First-principles data

Q: What does PBE give for AgNSe$_{3}$ in R3c (remark: doubtful)?
A: The density of states within about 0.2 eV of the Fermi level is 0.406 states/eV per atom.

Q: What does PBEsol give for AgPd2AuIn2 in P3m1?
A: The density of states within about 0.2 eV of the Fermi level is 0.387 states/eV per atom.

Task: estimate the LDA result for Sn$_{2}$CGe in P3m1.
Answer: density of states within about 0.2 eV of the Fermi level 0.158 states/eV per atom

Task: estimate the PBEsol result for zirconium disilicide in Cmcm (+0.5% biaxial strain in the (001) plane).
Answer: density of states within about 0.2 eV of the Fermi level 0.230 states/eV per atom, energy relative to the unstrained cell 0.680 meV/atom and mean in-plane stress, positive in tension 1.262 GPa

Q: What does LDA give for ZrWS$_{4}$ in P2/m?
A: The density of states within about 0.2 eV of the Fermi level is 0.579 states/eV per atom.

Task: estimate the rev-vdW-DF2 result for RhCu$_{2}$Al$_{6}$ in I4/mmm (at 3 GPa).
Answer: density of states within about 0.2 eV of the Fermi level 0.331 states/eV per atom

Q: What does BLYP give for L12 Fe$_{3}$Ge?
A: The density of states within about 0.2 eV of the Fermi level is 0.789 states/eV per atom, the mean Fermi velocity is 3.094 10⁵ m/s, the spin polarisation near the Fermi level is -7.67 % and the largest spin moment on one atom is 2.452 μB.
Experimentally, it has an ordered moment of 2.2 μB (for Fe, magnetization and Mossbauer spectroscopy).

Q: What does optB88-vdW give for TaReTe$_{4}$ in P$\bar{6}$m2?
A: The density of states within about 0.2 eV of the Fermi level is 0.810 states/eV per atom, the shear modulus (Hill average) is 18.53 GPa, the Young's modulus (Hill average) is 47.68 GPa, the elastic constant C11 is 96.69 GPa, the elastic constant C12 is 52.95 GPa and the elastic constant C13 is 7.65 GPa.

Task: estimate the PW91 result for gamma-MoC in P-6m2.
Answer: density of states within about 0.2 eV of the Fermi level 0.213 states/eV per atom and mean Fermi velocity 5.585 10⁵ m/s

Task: estimate the PBEsol result for TaWC$_{2}$ in P4/mmm (+1.5% biaxial strain in the (001) plane).
Answer: density of states within about 0.2 eV of the Fermi level 0.406 states/eV per atom, mean Fermi velocity 8.219 10⁵ m/s and mean in-plane stress, positive in tension 12.68 GPa

Q: What does LDA give for BiTiO3 in Pm-3m (at 6 GPa)?
A: The density of states within about 0.2 eV of the Fermi level is 0.433 states/eV per atom.

Q: What does PBEsol give for SbGaAlP$_{3}$ in Imm2?
A: The density of states within about 0.2 eV of the Fermi level is 0.390 states/eV per atom.

Q: What does PBE give for CaScSi in P4/nmm?
A: The density of states within about 0.2 eV of the Fermi level is 1.157 states/eV per atom.

Q: What does r2SCAN give for Ti$_{2}$TaW$_{3}$ in P3m1 (+0.8% biaxial strain in the (0001) plane)?
A: The density of states within about 0.2 eV of the Fermi level is 0.986 states/eV per atom, the energy relative to the unstrained cell is 2.143 meV/atom and the mean in-plane stress, positive in tension is 2.741 GPa.

Q: What does PW91+SOC give for rock-salt AgF in Fm-3m (remark: doubtful)?
A: The density of states within about 0.2 eV of the Fermi level is 0.191 states/eV per atom.

Q: What does AM05 give for β-RuTa?
A: The density of states within about 0.2 eV of the Fermi level is 1.524 states/eV per atom and the mean Fermi velocity is 3.503 10⁵ m/s.

Task: estimate the PBE result for Mg$_{2}$PdZn in P4/mmm (-3% uniaxial strain along [110]).
Answer: density of states within about 0.2 eV of the Fermi level 0.315 states/eV per atom and uniaxial stress, positive in tension -3.263 GPa

Q: What does SCAN give for CoCuIn$_{2}$ in P$\bar{6}$m2 (at 12 GPa)?
A: The density of states within about 0.2 eV of the Fermi level is 0.400 states/eV per atom, the mean Fermi velocity is 4.715 10⁵ m/s, the spin polarisation near the Fermi level is -16.49 % and the largest spin moment on one atom is 1.278 μB.

Q: What does PBEsol give for ditantalum boride in I4/mcm?
A: The density of states within about 0.2 eV of the Fermi level is 0.472 states/eV per atom.

Q: What does r2SCAN give for rock-salt scandium monosulphide (+1% biaxial strain in the (001) plane)?
A: The density of states within about 0.2 eV of the Fermi level is 0.532 states/eV per atom, the mean Fermi velocity is 7.262 10⁵ m/s, the energy relative to the unstrained cell is 2.692 meV/atom and the mean in-plane stress, positive in tension is 2.550 GPa.

Q: What does LAK give for Bi$_{2}$MnFeO$_{6}$ in R3?
A: The density of states within about 0.2 eV of the Fermi level is 0.421 states/eV per atom, the spin polarisation near the Fermi level is -24.46 % and the largest spin moment on one atom is 3.776 μB.

Q: What does LDA give for Pt2AgZn in P4/mmm?
A: The density of states within about 0.2 eV of the Fermi level is 0.332 states/eV per atom and the mean Fermi velocity is 9.263 10⁵ m/s.

Task: estimate the PBE result for TiMo$_{3}$N$_{2}$ in Imm2.
Answer: density of states within about 0.2 eV of the Fermi level 0.399 states/eV per atom

Q: What does LDA give for copper(II) sulphide in P4$_{2}$/mmc?
A: The density of states within about 0.2 eV of the Fermi level is 0.376 states/eV per atom, the mean Fermi velocity is 6.468 10⁵ m/s, the elastic constant C11 is 129.3 GPa, the elastic constant C12 is 43.66 GPa, the elastic constant C13 is 89.95 GPa and the elastic constant C33 is 229.6 GPa.

Q: What does WC give for NiPd in Pm$\bar{3}$m?
A: The density of states within about 0.2 eV of the Fermi level is 1.528 states/eV per atom, the mean Fermi velocity is 2.689 10⁵ m/s, the spin polarisation near the Fermi level is -58.39 % and the largest spin moment on one atom is 0.800 μB.

Q: What does r2SCAN+D3(BJ) give for Ag$_{2}$AuSn in Pm?
A: The density of states within about 0.2 eV of the Fermi level is 0.270 states/eV per atom.

Q: What does LDA give for Ca$_{2}$TiVO$_{6}$ in P4/mmm?
A: The density of states within about 0.2 eV of the Fermi level is 0.262 states/eV per atom, the spin polarisation near the Fermi level is 26.05 % and the largest spin moment on one atom is 0.364 μB.

Q: What does PBE give for La$_{2}$In in P6$_{3}$/mmc (+3% biaxial strain in the (0001) plane)?
A: The density of states within about 0.2 eV of the Fermi level is 1.661 states/eV per atom.

Task: estimate the LDA (VWN) result for Mn$_{4}$AuZn$_{3}$ in P4/mmm (+0.5% uniaxial strain along [100]).
Answer: density of states within about 0.2 eV of the Fermi level 0.730 states/eV per atom, spin polarisation near the Fermi level -33.68 % and largest spin moment on one atom 3.489 μB

Q: What does r2SCAN give for Heusler TiCo$_{2}$Mn in Fm$\bar{3}$m (remark: doubtful)?
A: The density of states within about 0.2 eV of the Fermi level is 0.347 states/eV per atom, the mean Fermi velocity is 4.145 10⁵ m/s, the spin polarisation near the Fermi level is 78.68 %, the shear modulus (Hill average) is 97.13 GPa, the Young's modulus (Hill average) is 244.1 GPa and the elastic constant C11 is 259.5 GPa.

Task: estimate the revPBE result for Au$_{3}$Ag$_{3}$Sn$_{2}$ in Pmm2 (at 2.5 GPa).
Answer: density of states within about 0.2 eV of the Fermi level 0.303 states/eV per atom

Q: What does r2SCAN+rVV10 give for BaSrRu$_{2}$O$_{6}$ in P4/mmm?
A: The density of states within about 0.2 eV of the Fermi level is 0.248 states/eV per atom and the spin polarisation near the Fermi level is -61.43 %.